First-principles data

Compound & Symmetry & System & lab value & Method & Remark & Result \\
\hline
C15 ScNi$_{2}$ & - & - & volume = 13.72 Å³/atom (diffraction) & optPBE-vdW & - & volume per atom 14 Å^3/atom \\
half-Heusler MgCuSb & F-43m & +1.5% biaxial strain in the (001) plane & - & PET-OMat-S (machine-learned potential) & without LO-TO splitting & highest optical phonon frequency at Γ 210 cm-1 \\
In1 Pa1 Ru2 & Fm$\bar{3}$m, no. 225 & - & - & PET-MAD-S 1.6 (machine-learned potential) & - & ΔH$_{f}$ -0.5 eV atom⁻¹ \\
CaLiP & P63/mmc & - & - & DFT (PBEsol) & - & calculated density 2.306 g cm⁻³; mean NN distance 2.640 Å; a-axis length 4.225 Å; c 7.266 Å; mean Ca-site bond distance (CN = 12) 3.041 Å \\
Hf6CN2 & P-31m & -1.5% biaxial strain in the (10-10) plane & - & WC & - & DOS near E$_{F}$ (about ±0.2 eV) 0.855 states/eV per atom \\
IGZO & R3m, no. 160 & - & - & DFT-LDA & - & volume per atom 11 Å^3/atom \\
PtNi2CuCo4 & P4mm & - & - & EAM (force field) & without LO-TO splitting & highest optical phonon frequency at Γ 306 cm-1 \\
B1 C3 W3 & Imm2, no. 44 & - & - & PET-OMat-S (machine-learned potential) & - & minimum optical phonon frequency ω$_{min}$ at the Γ point (imaginary modes negative) -257.4 cm-1 \\